MgMn6Sn6 [#191] (ISPIN = 1) was studied in PBE, where its average volume per atom equals 16.7 Å3/atom.
NiPdRh4S8 [#216] (+1.2% isotropic strain within the (001) plane) was studied in PBE, where its average volume per atom equals 17.2 Å3/atom.
CaCoNiAs2 [I-4m2] (+2% biaxial strain in the (110) plane) was studied in PBEsol, where its net magnetization equals 0.17 μ_B/atom.
InGaAs2 [P3m1] (+1.6% biaxial strain in the (0001) plane) was studied in PBEsol (remark: without LO-TO splitting), where its maximum zone-center phonon frequency (no LO-TO splitting) equals 243 cm⁻¹.
Within PBEsol, LiPdSn2 [#225] (using the LiPdGa2 cell parameters) is found to have a min. optical phonon freq. at Γ (imag. as negative) of 176.0 cm⁻¹.
W2SSe3 [Pmn21] (-1.5% biaxial strain in the (001) plane) was studied in PBE+D3(BJ) (remark: doubtful), where its electron effective mass m* equals 0.41 m_0.
ZrVN2 [P4/mmm] (at 2.5 GPa) was studied in PBEsol, where its net magnetization equals 0.20 μ_B/atom.
CoPt2NiSi2 [#160] (under 20 GPa) was studied in r²SCAN, where its average volume per atom equals 12.6 Å3/atom.
Within PBE+D3(BJ), FeZnAsCl [#8] (+2.4% isotropic strain within the (001) plane) is found to have an average volume per atom of 22.4 Å3/atom.
bcc In was studied in PBEsol, where its density of states within about 0.2 eV of the Fermi energy equals 0.462 states/eV per atom, its mean Fermi speed equals 15.13 10⁵ m/s, its elastic stiffness coefficient c11 equals 43.62 GPa, its elastic stiffness coefficient c12 equals 46.64 GPa and its elastic stiffness coefficient c44 equals 11.32 GPa.
Within PBEsol, a sheet of SnSTe (remark: doubtful) is found to have a vacuum work function of 4.95 eV.
A two-dimensional (2D) nanosheet of AuSb was studied in PBE+D3(BJ), where its density of states within about 0.2 eV of the Fermi energy equals 0.750 states/eV per atom.
TiSi3O8 [#115] was studied in PET-OMat-S (machine-learned potential), where its average volume per atom equals 19.0 Å3/atom.
tetragonal PbTiO3 (uniaxial [110] strain of +1.5%, laterally clamped) was studied in revPBE, where its strain energy equals 1.811 meV per atom and its σ (uniaxial, tension positive) equals 2.685 GPa.
Within PBEsol, antiperovskite Sc3InN [#221] is found to have a min. optical phonon freq. at Γ (imag. as negative) of 152.9 cm⁻¹.
Within PET-OMAD-S (machine-learned potential), InGa3B2N6 [P3m1] is found to have a min. optical phonon freq. at Γ (imag. as negative) of 62.73 cm⁻¹.
CaFeSi2O6 [C2/c] (spins alternating (001) planes) was studied in PBE, where its theoretical minimum direct band gap equals 0.473 eV.
LiTi3Se6 [#164] was studied in r2SCAN+rVV10 (remark: doubtful: it includes the strain energy of another functional's geometry), where its formation energy per atom equals -1.34 eV/atom.
Within PBE, RuCoNi2Si8 [#10] (under 2.5 GPa) is found to have a longest Co–X distance (X = first-shell neighbor) of 2.326 Å and a ΔV/V of -1.627 %.
Within SevenNet-0 (machine-learned potential), Fe3NiB4 [#31] is found to have an average volume per atom of 7.9 Å3/atom.
Within r2SCAN+rVV10, HfPd3 [#166] (using the HfNi3 cell parameters) is found to have a density of states within about 0.4 eV of the Fermi energy of 0.170 states/eV per atom.
Within SevenNet-l3i5 (machine-learned potential), TiNb2TaO8 [#6] is found to have a formation energy per atom of -2.62 eV/atom.
B2 AgLi was studied in rSCAN, where its theoretical band gap equals 0.00 eV.
Within LDA, Ta2MoSi6 [I4/mmm] is found to have a density of states within about 0.2 eV of the Fermi energy of 0.228 states/eV per atom.
IrAl3 [#166] (uniaxial [1-100] strain of -2.4%, laterally clamped) was studied in PBEsol (remark: doubtful), where its mean Fermi speed equals 6.481 10⁵ m/s.
ordered Ta0.5Nb0.5N [#6] (+1% isotropic strain within the (001) plane) was studied in PBE, where its cell parameter a equals 5.972 Å, its b lattice parameter equals 2.920 Å, its lattice parameter c equals 7.782 Å, its density ρ equals 11.29 g cm⁻³, its mean distance to the closest neighbouring atom equals 2.237 Å and its min. Ta–1NN distance equals 2.222 Å.
TiWSi4 [#38] was studied in MACE-MPA-0 (machine-learned potential) (remark: doubtful: it relaxed to a cell whose proportions differ from the given one's by over 8%), where its min. optical phonon freq. at Γ (imag. as negative) equals 95.79 cm⁻¹.
scheelite-type HfGeO4 (+2.25% strain applied along the [110] axis) was studied in PBE, where its average volume per atom equals 10.7 Å3/atom. Measurements on unstrained HfGeO4 (I41/a) find a volume of 10.34 Å³/atom (diffraction).
Within CHGNet 0.3.0 (machine-learned potential), CoNi3Si4 [#6] (+2% strain applied along the [010] axis) (remark: doubtful: it relaxed to a cell whose proportions differ from the given one's by over 8%) is found to have a strain energy of 0.976 meV per atom and a σ (uniaxial, tension positive) of 1.460 GPa.
Within PBE+D3(BJ), Na2CuBr3 [#164] is found to have an average volume per atom of 23.1 Å3/atom.
Within Stillinger-Weber (force field), wurtzite ZnS [P63mc] is found to have a min. optical phonon freq. at Γ (imag. as negative) of 84.84 cm⁻¹.
NbP [#109] (+2% (001) biaxial strain, out-of-plane dimension fixed) was studied in PBE, where its strain energy equals 17.50 meV per atom and its average in-plane normal stress (+ tensile, − compressive) equals 8.707 GPa.